First-principles data

Compound & Theory & Volume [Å³ per atom] & measured \\
\hline
ilmenite-type KSbO$_{3}$ & r²SCANh & 15.2 & volume 15.11 Å³/atom (diffraction) \\